r²SCAN run on chalcopyrite copper gallium diselenide, +1.2% isotropic strain within the (001) plane finished: mean atomic volume = 22.1 Å3/atom [expt.: unstrained CuGaSe2 (I-42d): volume = 21.76 Å³/atom (293 K, diffraction)]
PBE run on Pr3AlC (Pm-3m, #221) finished: mean atomic volume = 24.8 Å3/atom
rev-vdW-DF2 run on Pb2CGe (P3m1, #156), at 4 GPa finished: mean atomic volume = 22.5 Å3/atom
SevenNet-l3i5 (machine-learned potential) run on TiVC2 (P4/mmm, #123) finished: mean atomic volume = 9.6 Å3/atom
PET-OMat-S (machine-learned potential) run on tungsten mononitride (P63/mmc, #194) finished: mean atomic volume = 10.2 Å3/atom [expt.: WN (P-6m2): volume = 10.23 Å³/atom (diffraction)]
PBEsol run on InAl2P2As (P3m1, #156) finished: mean atomic volume = 22.8 Å3/atom
PBE run on spinel CdIn2O4 (Fd-3m), +1.5% uniaxial strain along [110] finished: mean atomic volume = 14.6 Å3/atom [expt.: unstrained CdIn2O4 (Fd-3m): volume = 13.75 Å³/atom (diffraction)]
PET-OMat-S (machine-learned potential) run on VMoGeSi3 (Amm2) finished: mean atomic volume = 13.7 Å3/atom
SevenNet-l3i5+D3(BJ) (machine-learned potential) run on Pb3Zr2TiO9 (Amm2, #38), -1% isotropic strain within the (001) plane finished: mean atomic volume = 14.0 Å3/atom
LDA run on lanthanum hexaboride (Pm-3m, #221), at 4 GPa finished: mean atomic volume = 9.7 Å3/atom [expt.: LaB6 (Pm-3m) at ambient pressure: volume = 10.26 Å³/atom (diffraction)]
PBEsol run on CsCl-type iron rhodium finished: mean atomic volume = 13.2 Å3/atom [expt.: volume = 13.41 Å³/atom (diffraction)]
PBEsol run on Pd3In (Pm-3m) finished: mean atomic volume = 15.6 Å3/atom
PBEsol run on PtCu5 (C2/m, #12) finished: mean atomic volume = 12.1 Å3/atom
PBE+D3(BJ) run on ZrSnS4 (P2/m, #10), at 2 GPa finished: mean atomic volume = 21.1 Å3/atom
CHGNet 0.3.0+D3(BJ) (machine-learned potential) run on zinc-blende gallium antimonide, -3% isotropic strain within the (111) plane finished: mean atomic volume = 27.8 Å3/atom
vdW-DF-cx run on RbSr3AsSe2 (P4/mmm, #123) finished: mean atomic volume = 35.9 Å3/atom
PBEsol run on PbTi2SnO6 (P4/mmm, #123) finished: mean atomic volume = 12.0 Å3/atom
PBEsol run on Na2Zn2O3 (P43212, #96), -1% isotropic strain within the (100) plane finished: mean atomic volume = 12.7 Å3/atom [expt.: unstrained Na2Zn2O3 (P21/c): volume = 12.91 Å³/atom (diffraction)]
PBE+D3(BJ) run on 4H-gallium selenide, +1.2% isotropic strain within the (0001) plane finished: mean atomic volume = 24.9 Å3/atom [expt.: unstrained GaSe (P63mc): volume = 24.41 Å³/atom (diffraction)]
LAK run on NbWC2 (Pmm2) finished: mean atomic volume = 11.2 Å3/atom
PET-OMat-S (machine-learned potential) run on hexagonal tantalum diboride, +1.5% isotropic strain within the (0001) plane finished: mean atomic volume = 9.4 Å3/atom [expt.: unstrained TaB2 (P6/mmm): volume = 8.81 Å³/atom (diffraction)]
PET-OMAD-S (machine-learned potential) run on Ge3Si (P-6m2, #187), uniaxial [0001] strain of +3% finished: mean atomic volume = 22.4 Å3/atom
PBEsol run on NbNiV2Si4 (Pmm2) finished: mean atomic volume = 13.1 Å3/atom
PBE run on HfTi3O8 (Pm, #6) finished: mean atomic volume = 17.9 Å3/atom
PBE run on Ni3Pd (Fm-3m, #225), at 2.5 GPa finished: mean atomic volume = 12.0 Å3/atom
PBEsol run on IrNi (R-3m, #166) finished: mean atomic volume = 12.4 Å3/atom
PET-OMat-S (machine-learned potential) run on CuInSTe (I212121, #24) finished: mean atomic volume = 26.2 Å3/atom
MACE-MPA-0 (machine-learned potential) run on InAuAl2P4 (Pmm2), -2.4% uniaxial strain along [010] finished: mean atomic volume = 22.0 Å3/atom
r²SCAN run on YScTa2O8 (P2, #3), -0.75% isotropic strain within the (010) plane finished: mean atomic volume = 12.1 Å3/atom
r²SCAN run on cubic zirconium dioxide finished: mean atomic volume = 11.0 Å3/atom [expt.: volume = 11.34 Å³/atom (diffraction)]
vdW-DF-C09 run on CdGeTeSe (P-6m2) finished: mean atomic volume = 34.1 Å3/atom
PBEsol run on Co6PdGaN2 (P4/mmm, #123) finished: mean atomic volume = 10.2 Å3/atom